Simulation summary

Calculations on BaSrZr2O6 (space group No. 225) ([110]–[001] shear strain: +1.12%) with rigid-ion Morse (force field) yield a strain energy per atom of 0.443 meV/atom and a shear stress σs of 0.869 GPa. With MACE-MPA-0 (machine-learned potential), we obtain for Ag2PbGeO4 (space group No. 40) a lowest q = 0 optical phonon frequency ν_opt (minus sign if imaginary) of -53.11 1/cm. With DFT (PBE), we obtain for KBiHf2O6 (space group No. 38) (ε_biax = +2.4% in the (001) plane, all other strains zero) (remark: doubtful) an average electron effective mass of 1.19 m_e. Calculations on α-quartz SiO2 (space group No. 154) (biaxial ε∥ = -1%, (0001) plane) with non-SCC DFTB (tight binding) yield a V/N of 12 Å3/atom. In the lab, unstrained SiO2 (P3121) shows a volume of 12.58 Å³/atom (diffraction). Calculations on GaN (space group P63/mmc) with DFT (PBE) yield a V/N of 12 Å3/atom. Experimentally, GaN (P63mc) has a volume of 11.52 Å³/atom (diffraction). Calculations on scheelite-type YCrO4 (biaxial ε∥ = +1%, (001) plane) with PET-OMat-S (machine-learned potential) yield a V/N of 12 Å3/atom. In experiments on unstrained YCrO4 (I41/amd), the volume is 13.17 Å³/atom (diffraction). With MS2, we obtain for willemite-II Si3N4 (at 6 GPa) a V/N of 9 Å3/atom. Measurements on Si3N4 (P63/m) at ambient pressure find a volume of 10.42 Å³/atom (diffraction). With EAM (force field), we obtain for Ti3Mo3Co7 (space group R3m) (-0.75% biaxial strain in the (11-20) plane) a V/N of 14 Å3/atom.